DFT results

PET-OMAD-S (machine-learned potential) predicts that ordered Sc0.25Ga0.375Al0.375N [Pm] has a mean atomic volume of 12 A^3/atom.
r²SCAN gives rock-salt HfN a density of states within about 0.2 eV of the Fermi energy of 0.295 states/eV per atom, an average band velocity magnitude at E_F of 11.21 10⁵ m/s, a G_VRH of 168.4 GPa, an E_Hill of 423.7 GPa, an elastic modulus C11 of 628.9 GPa and an elastic modulus C12 of 123.6 GPa. In the lab, it shows a shear modulus of 174 GPa (rock salt), a Young's modulus of 530 GPa (fcc), a C11 of 679 GPa (rock salt) and a C12 of 119 GPa (rock salt).
rev-vdW-DF2 gives HfZrN [Cmmm] (at 16 GPa) a theoretical VBM–CBM gap of 0.0 eV.
r²SCAN gives a sheet of BiTeI (-1% equibiaxial in-plane strain) (remark: doubtful) an electron affinity χ of 4.3 eV.
MACE-MPA-0 (machine-learned potential) gives ordered In0.5Ga0.5Se [P4/mmm] (remark: without LO-TO splitting) a top zone-centre optical mode of 141 cm-1.
r²SCAN predicts that ordered Si0.5Ge0.25Sn0.25 [P-4m2] (-3% strain along the [001] axis, no transverse cell relaxation) has a lowest optical phonon frequency at Γ (imaginary shown as negative) of 79.98 cm-1.
PBE+U gives CdNi4O7 [C2/c] a net magnetic moment μ of 0.0 μ_B/atom.
GFN1-xTB (tight binding) gives W3NbS4Se4 [P-6m2] a density of states within about 0.4 eV of the Fermi energy of 0.323 states/eV per atom.
GGA-PBEsol gives cubic perovskite BaRuO3 [Pm-3m] a density ρ of 7.567 g/cc, a mean distance to the closest neighbouring atom of 2.153 Å, an a of 3.976 Å and an average distance from the Ru site to its 6 nearest neighbors of 1.988 Å. As measured, BaRuO3 (Pm-3m) has a = 4.006 Å (powder X-ray diffraction).
GGA-PBEsol gives ordered Ga0.5Al0.5P0.5As0.5 [P3m1] (under biaxial strain of +1% in the (0001) plane, other dimensions fixed) a directionally averaged hole effective mass (harmonic mean) of 0.197 mₑ, an E(ε) − E(0) of 2.433 meV/atom and a mean in-plane stress σ_∥ (positive = tensile) of 1.879 GPa.
GW (G₀W₀@PBE) predicts that cristobalite-like BPO4 has a theoretical VBM–CBM gap of 10.3 eV.
GW (G₀W₀@PBE) gives PbTiO3 [R3m] a theoretical lowest direct band-gap energy E_dir of 4.039 eV.